DFT results

Mg3CdZn2O6 [P3m1], substitutional iron impurity at the zinc site (Fe_{Zn}) (site 1 of 2), on 1 of 6 sublattice sites by PBE => a 3.342 Å, c 16.11 Å, average bond length at the dopant site (4 nearest neighbors) 1.977 Å, relative change in volume per atom 0.093 %
Ga2AlP2As [P3m1], (11-20) facet, 3.9-Å-thick slab by PBE+D3 => ionization energy 5.50 eV
bct Si [I4/mmm] by r2SCAN => atomic volume 21.3 Å^3/atom [measured: Si (Fd-3m): volume 20.02 Å³/atom (diffraction)]
O1-CoO2 by PBE+D3(BJ) => atomic volume 9.9 Å^3/atom [measured: CoO2 (Cm): volume 10.12 Å³/atom (diffraction)]
Al4B2As3Sb3 [P3m1] by PBEsol => a 3.960 Å, c 19.85 Å
monoclinic HfO2, (001) facet, 7.8-Å-thick slab by LDA (remark: doubtful: it includes the strain energy of another functional's geometry) => surface energy per unit area 1.89 J m-2
SnCSi22 [P1] by r2SCAN (remark: doubtful) => hole eff. mass (directional harmonic avg.) 0.249 m_e
RuWN2 [P3m1], (11-20) facet, 4.2-Å-thick slab by LDA => surface energy per unit area 1.90 J m-2
PbSbAsO6 [P312] by PBEsol => ΔH_f -1.39 eV/atom
Hf4PtCd [C2/m], (100) facet, 17.3-Å-thick slab by PBEsol => density of states N(E) averaged over approximately E_F ± 0.2 eV 0.995 states/eV per atom
Sb4Se5S [Cm] by PBE+D3(BJ) => calculated density 5.873 g/cm³, average nearest-neighbour interatomic distance 2.787 Å, a 18.80 Å, lattice parameter b 4.000 Å, c 6.926 Å, conventional unit cell angle β 97.11 °
cotunnite-type CaH2, substitutional copper impurity at the calcium site (Cu_{Ca}), on 1 of 8 sublattice sites by PBEsol (remark: doubtful: the moment doesn't fit the electron count, so bands are partly filled on this k-mesh) => cell spin magnetic moment 0.758 μB, maximum local spin moment 0.221 μB